Q: What does HLE16 give for NaK3ZrSe4 (P-43m)?
A: The computed min. direct gap is 2.576 eV.

Q: What does SCAN0 give for GaAlPSb (Pmm2) (ε_biax = +1% in the (010) plane)?
A: The computed min. direct gap is 1.698 eV.

Task: estimate the HSE06 result for Na2TlInBr4 (P2/m) (+3% strain along the [100] axis, no transverse cell relaxation).
Answer: computed min. direct gap 3.411 eV, E(ε) − E(0) 2.166 meV atom⁻¹ and uniaxial tensile stress (negative in compression) 0.693 GPa

Q: What does r2SCAN give for NaCuHgSnSSe3 (P1)?
A: The computed min. direct gap is 0.179 eV.

Task: estimate the HSE06 result for KLi2BiS4 (I-42m).
Answer: computed min. direct gap 2.220 eV, G_Hill 12.91 GPa, Hill-averaged Young's modulus 32.95 GPa, C11 50.05 GPa, C12 23.11 GPa and C13 17.32 GPa

Task: estimate the mBEEF result for CdHg6S7 (R3m) (remark: doubtful: the gap is so narrow that the bands may be crossed or inverted).
Answer: computed min. direct gap 0.081 eV

Q: What does HSE06 give for Mo3Se4TeS (Cm)?
A: The computed min. direct gap is 0.871 eV.

Q: What does AM05 give for Sr2HfSnO6 (C2/m)?
A: The computed min. direct gap is 3.817 eV.

Q: What does r2SCAN+D3(BJ) give for Sn7GeAs8Se8 (P2) (at a pressure of 3 GPa)?
A: The computed min. direct gap is 1.492 eV.

Task: estimate the LDA result for InGa5P6 (P31m).
Answer: computed min. direct gap 1.030 eV

Task: estimate the r2SCAN result for Be2Mg2STe3 (P-4m2).
Answer: computed min. direct gap 2.386 eV

Task: estimate the GW (G₀W₀@r2SCAN) result for chalcopyrite ZnSiAs2 (I-42d) (at 3 GPa).
Answer: computed min. direct gap 1.613 eV
As measured, ZnSiAs2 (chalcopyrite, I-42d) at ambient pressure has a smallest direct gap of 2.13 eV (298 K).

Task: estimate the r2SCAN-L result for BaPdTe (F-43m) (lattice fixed to that of CaPdTe).
Answer: computed min. direct gap 1.564 eV

Task: estimate the SCAN0 result for Al6P3As2Sb (P3m1) (lattice fixed to that of Ga6P3As2Sb).
Answer: computed min. direct gap 2.112 eV

Task: estimate the DD-RSH-CAM result for CdZn3Se3Te (P3m1).
Answer: computed min. direct gap 1.788 eV

Q: What does HSE06 give for Ba3O2Se (P-3m1)?
A: The computed min. direct gap is 2.775 eV.

Task: estimate the SCAN result for RbNa2BN2 (I4/mmm).
Answer: computed min. direct gap 2.943 eV

Q: What does B1WC give for CdHg2ZnTe4 (P-4m2)?
A: The computed min. direct gap is 0.674 eV.

Q: What does r2SCAN give for zinc-blende GaSb (F-43m)?
A: The computed min. direct gap is 0.414 eV.
In experiments on it, the band gap is 0.7 eV (zincblende, 300 K).

Task: estimate the HSE06 result for Hg2Cd3S4Se (R3m).
Answer: computed min. direct gap 0.768 eV

Q: What does rSCAN give for AgMg2GaO4 (I-42m)?
A: The computed min. direct gap is 1.804 eV.

Q: What does PBE0 give for Sr2Pb (Fm-3m)?
A: The computed min. direct gap is 1.495 eV.

Q: What does r2SCAN+D3(BJ)-ATM give for Rb4HCl3 (Cmmm) (at a pressure of 8 GPa)?
A: The computed min. direct gap is 4.525 eV.

Task: estimate the HSE06 result for KLiO2 (P6_3/mmc).
Answer: computed min. direct gap 3.377 eV

Task: estimate the B1WC result for RbClF (I4/mmm) (on the lattice of KClF).
Answer: computed min. direct gap 4.696 eV

Task: estimate the HSE06 result for In3AlP3Sb (Pmm2).
Answer: computed min. direct gap 1.202 eV

Q: What does HSE03+SOC give for Ga2Al3P3Sb2 (R3m) (on the lattice of Ga2Al3P3As2) (remark: doubtful: the gap is so narrow that the bands may be crossed or inverted)?
A: The computed min. direct gap is 0.405 eV.

Q: What does LDA give for LiZnP (F-43m) (at a pressure of 9 GPa)?
A: The computed min. direct gap is 2.326 eV.

Task: estimate the HSE06 result for beta-Al2TiO5.
Answer: computed min. direct gap 5.012 eV

Task: estimate the DD-r2SCANH result for hexagonal GaN.
Answer: computed min. direct gap 3.689 eV
In experiments on GaN (P63mc), the band gap is 3.4 eV (wurtzite, optical).

Q: What does r2SCAN give for RbAg2H3 (Immm)?
A: The computed min. direct gap is 1.884 eV.

Q: What does HSE06 give for Cd3ZnS2Te2 (P3m1) (at 4.5 GPa)?
A: The computed min. direct gap is 1.033 eV.